crystal & symmetry & system & method & remark & result & experiment \\
\hline
PtCo2Ni & P3m1 & -2.4% uniaxial strain along [1-100], other dimensions held & DFT (PBEsol) & - & average nearest-neighbor distance ⟨d_NN⟩ 2.434 Å; min. Ni–1NN distance 2.417 Å; largest Ni–ligand distance in the first coordination shell 2.647 Å & - \\
NbW3S7Se & Pm & -2% biaxial strain in the (001) plane & GFN1-xTB (tight binding) & - & strain energy 8.753 meV per atom; avg. in-plane stress (+ = tension) -4.401 GPa & - \\
tetragonal zinc indium telluride (ZnIn2Te4) & I-4 & -0.5% biaxial strain in the (001) plane & DFT (LDA) & - & strain energy 0.280 meV per atom; avg. in-plane stress (+ = tension) -0.264 GPa & - \\
tetragonal SrCaTi2O6 & P4mm & +2.4% biaxial strain in the (001) plane & DFT (r2SCAN) & doubtful & hole effective mass (harmonic mean over directions) 1.216 mₑ; strain energy 14.28 meV per atom; avg. in-plane stress (+ = tension) 8.436 GPa & - \\
rhombohedral V2Ag4GaSi & R-3m & on the lattice of Mn2Ag4GaSi & DFT (PBEsol) & - & net magnetization 0.59 μB/atom & - \\
CoNiO2 & P4/mmm & - & DFT (PBE) & not the ground state & DOS near E_F (about ±0.2 eV) 1.281 states/eV per atom; mean magnitude of the group velocity on the Fermi surface 1.574 10⁵ m/s; spin polarization around the Fermi energy -57.83 %; maximum spin magnetic moment on a single atom 2.384 μB & - \\
TaNbC2 & P4/mmm & - & DFT (PBE) & - & frequency of the lowest Γ-point optical mode (negative values denote imaginary frequencies) 178.3 cm⁻¹ & - \\
orthorhombic trisodium antimonide (Na3Sb) & Pmm2 & on the lattice of Ag3Sb & DFT (PBEsol) & doubtful & DOS near E_F (about ±0.2 eV) 0.258 states/eV per atom & - \\
K2NiF4-type dibarium stannate & - & +3% biaxial strain in the (110) plane & DFT (PBEsol) & - & lattice parameter a 4.175 Å; c-axis length 13.56 Å; crystallographic density D_x 6.436 g cm⁻³; average nearest-neighbor distance ⟨d_NN⟩ 2.269 Å; min. Sn–1NN distance 2.088 Å; largest Sn–ligand distance in the first coordination shell 2.098 Å & Ba2SnO4 (I4/mmm): density = 6.4 g/cm³ (nanostructure, experimental, nanocrystalline powder, hydrostatic in toluene); unstrained Ba2SnO4 (I4/mmm): a = 4.13, c = 13.27 Å (diffraction) \\
tetragonal GaAl2F9 & P4/mmm & - & DFT (PBEsol) & - & hole effective mass (harmonic mean over directions) 2.600 mₑ; Voigt–Reuss–Hill shear modulus 70.67 GPa; Hill-averaged Young's modulus 180.1 GPa; C11 329.8 GPa; C12 37.19 GPa & - \\
β-trisilicon tetranitride & P63/m & at 4 GPa, started as P63 & PET-MAD-S 1.6 (machine-learned potential) & - & atomic volume 10.2 Å^3/atom & Si3N4 (P63/m) at ambient pressure: volume = 10.39 Å³/atom (200 K, diffraction) \\
orthorhombic InGa2Al2As5 & Imm2 & on the lattice of InGa2Al2Sb5 & DFT (PBE) & - & average nearest-neighbor distance ⟨d_NN⟩ 2.691 Å; avg. NN distance at the As site (4 neighbors) 2.731 Å & - \\